Computed values

crystal; space group; system; functional; remark; calculated E_gap [eV]; measured
Fe4Ti2O9; No. 9; -; DFT-HSE06; -; 1.10; -
Cu16Cd8Sn7ReTe16S16; No. 42; -; r2SCAN+rVV10; -; 0.00; -
CaLaFeSnO6; No. 7; -; DFT-HSE06; -; 3.54; -
MgTiN2; R-3m; start: r²SCAN; GW (G0W0 from r2SCAN); -; 1.33; -
PrLuSe3; No. 62; -; DFT-HSE06; 4f levels left out; 2.57; PrLuSe3 (Cmcm): optical gap = 1.56 eV (at an unstated temperature, by diffuse reflectance)
Sn7SiO8(SO4)8; No. 2; -; r2SCANh; -; 4.89; -
PbTe2; I4/mcm; -; HSE06 with spin-orbit coupling; -; 0.00; -
RuSn; No. 198; -; DFT-HSE06; -; 0.42; -